| Compound | Symmetry | Case | experiment | Theory | Remark | Result |
|---|---|---|---|---|---|---|
| rutile TiO2 | - | - | volume 10.41 Å³/atom (diffraction) | rSCAN | - | cell volume per atom 10.4 Å3/atom |
| ordered Hf0.5Zr0.5O2 | Cmmm | -0.8% uniaxial strain along [001] | - | DFT-PBEsol | - | cell volume per atom 12.5 Å3/atom |
| Ag5AuSn2 | Pmm2 | - | - | DFT-PBE | without LO-TO splitting | highest Γ-point phonon frequency 143 1/cm |
| Sn4Ge3C | P-43m | - | - | GFN1-xTB (tight binding) | - | cell volume per atom 24.1 Å3/atom |
| cubic perovskite LaAlO3 | - | +1% uniaxial strain along [110] | unstrained LaAlO3 (phase not stated): band gap 5.8 eV | HSE06@PBE | - | calculated band gap 5.00 eV |
| KAsO2 | R-3m | - | - | rev-vdW-DF2 | - | harmonic mean of the directional hole effective masses 1.911 mₑ |
| Mo2CoS4 | C2/m | +0.5% biaxial strain in the (001) plane | - | DFT-PBEsol | - | distance from S to its farthest first-shell neighbor 2.549 angstrom; relative change in the (001) interplanar spacing -0.381 % |
| GaAlAsSb | Pmm2 | - | - | DFT-PBE | - | cell volume per atom 27.0 Å3/atom |
| K6ZnS4 | P63mc | +0.75% uniaxial strain along [11-20] | - | DFT-PBEsol | - | cell volume per atom 28.2 Å3/atom |
| GeInSbTe4 | - | sheet | - | DFT-PBEsol | doubtful | vacuum work function 4.49 eV |
| IrAl | P3m1 | - | - | DFT-PBE | - | density of states within about 0.2 eV of the Fermi energy 0.518 states/eV per atom |
| Nb4VC2N3 | P-6m2 | -2.25% uniaxial strain along [11-20] | - | DFT-PBEsol | - | cell volume per atom 10.3 Å3/atom |
| Sc2Pt8SnSb | R3m | at 3 GPa | - | DFT-PBEsol | - | cell parameter a 5.253 angstrom; unit-cell parameter c 25.82 angstrom; ρ 15.27 g cm⁻³; mean distance to the closest neighbouring atom 2.753 angstrom; mean bond length between the Sn site and its 16 nearest neighbours 3.104 angstrom |
| PbF2 | P212121 | +6.75% shear strain between [100] and [010] | - | DFT-PBEsol | - | mean distance to the closest neighbouring atom 2.310 angstrom; shortest Pb nearest-neighbour distance 2.289 angstrom; distance from Pb to its farthest first-shell neighbor 2.720 angstrom |
| Zr3Si5C8 | P3m1 | +2% uniaxial strain along [0001] | - | DFT-PBE | - | minimum optical phonon frequency ω_min at the Γ point (imaginary modes negative) -29.23 1/cm |
| FeIrNi2 | P-3m1 | - | - | DFT-PBE | - | net magnetization 1.14 μB/atom |
| BaBr2 | Fm-3m | on the lattice of BaCl2 | - | DFT-PBEsol | - | ε(0) 6.5 |
| HgGeSeTe | P4/mmm | - | - | DFT (LDA) | without LO-TO splitting | highest Γ-point phonon frequency 141 1/cm |
| LiOsO3 | R-3c | - | - | DFT-PBE | - | cell volume per atom 10.1 Å3/atom |
| HfSi3O8 | Cmmm | - | - | DFT-PBE | - | harmonic mean of the directional hole effective masses 1.711 mₑ |
| Cr3Ge | Pm-3m | -0.75% biaxial strain in the (111) plane | - | MACE-MPA-0 (machine-learned potential) | - | cell volume per atom 12.2 Å3/atom |
| WRu2N3 | P-6m2 | - | - | rSCAN | - | density of states within about 0.2 eV of the Fermi energy 0.686 states/eV per atom |
| ordered Cd0.75Hg0.25Te | Pm | - | - | PBE+D3(BJ) | - | enthalpy of formation -0.27 eV atom⁻¹ |
| SnC5 | P3m1 | - | - | rSCAN | doubtful: it includes the strain energy of another functional's geometry | enthalpy of formation 1.19 eV atom⁻¹ |